1. O3-NaCoO2 [R-3m]: MACE-MPA-0 (machine-learned potential) mean atomic volume 10.0 Å³ per atom
2. ScGaO3 [P63/mmc], +2% uniaxial strain along [0001]: PBEsol mean atomic volume 11.1 Å³ per atom
3. Mg3FeSi2O8 [Pmc21], under uniaxial strain of +2.25% in the [010] direction, other dimensions fixed: PBEsol (remark: doubtful: the gap is so narrow that the bands may be inverted) CBM effective mass 3.50 mₑ
4. Ge2SbInTe5 [P3m1]: rev-vdW-DF2 (remark: doubtful: the gap is so narrow that the bands may be crossed or inverted) calculated minimum direct energy gap 0.630 eV
5. ordered CdSe0.2Te0.8 [R3m], under biaxial strain of -2.4% in the (0001) plane: PBEsol E_strained − E_unstrained 9.562 meV per atom, mean in-plane stress (negative in compression) -1.857 GPa
6. Sb2Ga2P3As [Pm]: r²SCAN mean atomic volume 27.4 Å³ per atom
7. β-BiI [C2/m]: r2SCAN+D3(BJ) a 14.84 angstrom, b-axis length 4.374 angstrom, lattice parameter c 10.62 angstrom, density ρ 6.820 g/cm3, mean nearest-neighbour distance 3.080 angstrom, conventional unit-cell parameter β 108.4 deg [observed: a = 14.213, b = 4.423, c = 19.939 Å (single crystal, 295 K, single-crystal X-ray diffraction, on the paper's own axes)]
8. Sr3GaPO7 [P63mc], lattice fixed to that of Ba3GaPO7: PBE0@PBE calculated minimum direct energy gap 5.225 eV